| Formula | Space group | System | Method | Remark | Result | observed |
|---|---|---|---|---|---|---|
| Zr2TiN3 | P-3m1 | W_Ti, 1/4 substitution | rev-vdW-DF2 | - | density of electronic states g(E) within roughly 0.4 eV on either side of the Fermi level 0.368 states/eV per atom | - |
| CoNiP2 | Pmma | - | DFT-LDA | - | formation energy per atom -0.54 eV per atom | - |
| Ge5Si3 | P3m1 | H_i^0, supercell size: 32 atoms | MS2 | doubtful | total spin magnetic moment of the cell 0.000 μ_B; maximum atom-resolved spin moment 0.000 μ_B | - |
| orthorhombic MgGeN2 | Pna21 | (100) surface, 5.5 Å film | DFT (PBEsol) | - | calculated bandgap 1.55 eV | MgGeN2 (Pna21): band gap = 4.28 eV (film, optical transmittance) |
| MoCo3 | Pm-3m | (111) surface, 6.1 Å film | DFT (PBEsol) | - | work function Φ 5.18 eV | - |
| TiGeO4 | Cmmm | V_O^0 (next to 1 Ge and 2 Ti), 24-atom cell, chemical potentials of the pure elements | DFT (PBE) | - | energy of formation 4.08 eV | - |
| HfTe2 (hafnium(IV) telluride) | P-3m1 | 2D sheet, thickness 1 layer | optB88-vdW | doubtful: it includes the strain energy of another functional's geometry | formation energy per atom -0.74 eV per atom | - |
| Li2Pt | P6/mmm | (11-20) surface, 12.5 Å film | DFT (PBEsol) | - | work function Φ 3.59 eV | - |
| wurtzite zinc monosulfide | - | - | PBE+D3 | doubtful: it includes the strain energy of another functional's geometry | formation energy per atom -0.88 eV per atom | ZnS (sphalerite, F-43m): formation enthalpy = -205.98 kJ/mol (298.15 K) |
| Cd5S3Te2 | I-4m2 | (1 0 0) surface plane, 8.8 Å thick | DFT (PBE) | - | mean nearest-neighbour (NN) spacing 2.610 angstrom; z_max − z_min of the slab's atomic positions 7.470 angstrom; minimum interatomic distance 2.508 angstrom | - |
| Li4Al3GaC4 | P-43m | - | DFT (PBEsol) | doubtful | one-third of the trace of the high-frequency dielectric tensor 7.766; zero-frequency electronic refractive index (directional average) 2.787 | - |
| C14 ScOs2 | - | - | DFT (r2SCAN) | - | unit-cell parameter a 5.167 angstrom; c lattice constant 8.590 angstrom | a = 5.179, c = 8.484 Å (hexagonal Laves C14, MgZn2-type, 300 K, powder XRD) |